Computed values

| Compound | Symmetry | Case | Functional | Remark | Result | measured |
|---|---|---|---|---|---|---|
| ordered Sn0.5Ge0.5 | P6_3/mmc, No. 194 | - | PET-OMat-S (machine-learned potential) | - | formation energy 0.19 eV per atom | - |
| ordered CrW0.5Mo0.5N2 | P3m1, No. 156 | (0001) biaxial strain, ε = -1.2% | GGA-PBEsol | doubtful | density of states within about 0.4 eV of the Fermi level 0.570 states/eV per atom; energy relative to the unstrained cell 6.288 meV/atom; mean in-plane stress, positive in tension -9.277 GPa | - |
| ordered Sr0.5Ca0.5NbO3 | Imm2, No. 44 | - | SevenNet-l3i5 (machine-learned potential) | - | shear modulus (Hill average) 52.63 GPa; Young's modulus (Hill average) 142.6 GPa; Poisson's ratio (Hill average) 0.355; longitudinal speed of sound in a polycrystal 6.743 km/s; transverse speed of sound in a polycrystal 3.195 km/s; elastic Debye temperature 453.0 K | - |
| HgSn4S5 | I4/mmm, No. 139 | lattice parameters set to PbSn4S5 values | GGA-PBEsol | - | density of states within about 0.2 eV of the Fermi level 0.241 states/eV per atom | - |
| GaAl6P7 | R3m, No. 160 | uniaxially strained by +2% along [1-100] | GFN1-xTB (tight binding) | - | volume 21.8 Å³ per atom | - |
| KSn2Cl5 | I4/mcm, No. 140 | at p = 1 GPa | DFT-LDA | - | calculated smallest direct gap 2.636 eV | - |
| loellingite iron diarsenide | - | - | GGA-PBE | - | density 7.442 g/cm³; mean distance to the nearest neighbour 2.362 Å; lattice constant a 5.309 Å; lattice constant b 5.992 Å; lattice constant c 2.886 Å; mean distance from the Fe site to its 6 nearest neighbours 2.376 Å | density 7.477 g/cm³ (orthorhombic, 300 K), a = 5.3, b = 5.984, c = 2.882 Å (diffraction, on the paper's own axes) |
| MgZnSnO4 | Imma | - | GGA-PBEsol | - | lattice constant a 6.082 Å; lattice constant b 6.110 Å; lattice constant c 8.610 Å; density 5.655 g/cm³; mean distance to the nearest neighbour 2.010 Å; shortest distance from Zn to its first shell of neighbours 2.097 Å | - |
| LiIn3 | Pm-3m, No. 221 | - | DFT-LDA | doubtful | density of states within about 0.2 eV of the Fermi level 0.425 states/eV per atom; mean Fermi velocity 10.89 10⁵ m/s | - |
| ordered Hf0.5Zr0.5SSe | P-3m1, No. 164 | - | PBE+D3(BJ) | - | lattice constant a 3.667 Å; lattice constant c 11.82 Å; density 5.933 g/cm³; mean distance to the nearest neighbour 2.611 Å; shortest distance from S to its first shell of neighbours 2.551 Å; longest distance from S to its first shell of neighbours 2.551 Å | - |
| magnesium hafnate | C2/m, No. 12 | - | GGA-PBE | - | lowest optical phonon at the zone centre (negative if imaginary) 53.78 cm⁻¹; mean electronic relative permittivity 3.624; long-wavelength refractive index (mean over directions) 1.904 | - |
| rock-salt niobium(IV) carbide | - | at p = 4.5 GPa | GGA-PBEsol | - | lattice constant a 4.423 Å; density 8.054 g/cm³; mean distance to the nearest neighbour 2.211 Å; shortest distance from C to its first shell of neighbours 2.211 Å; longest distance from C to its first shell of neighbours 2.211 Å; change in volume -1.347 % | NbC (cubic, Fm-3m) at ambient pressure: density 7.82 g/cm³ (theoretical (fully dense)); NbC (γ, fcc (rock-salt), Fm-3m) at ambient pressure: a = 4.461 Å |
| MgZnAsF | P3m1, No. 156 | at p = 6 GPa | GGA-PBEsol | - | lattice constant a 4.358 Å; lattice constant c 4.444 Å; density 4.171 g/cm³; mean distance to the nearest neighbour 2.157 Å; shortest distance from F to its first shell of neighbours 2.095 Å; longest distance from F to its first shell of neighbours 2.095 Å | - |
| GaAl2N3 | P3m1, No. 156 | under biaxial strain of -3% in the (0001) plane, other dimensions fixed | PBE0@PBE | - | calculated smallest direct gap 5.031 eV | GaAl2N3 (alloy, P63mc): band gap 4.87 eV (film, optical transmittance and reflectance) |
| SnPtS4 | - | two-dimensional crystal, strained +2% along both in-plane axes | PET-OMat-S (machine-learned potential) | - | energy relative to the unstrained cell 8.872 meV/atom; mean in-plane stress, positive in tension 1.786 N/m | - |
| Sr2ScTaO6 | Pmm2, No. 25 | - | MACE-MPA-0 (machine-learned potential) | without LO-TO splitting | highest zone-center phonon 786 cm⁻¹ | - |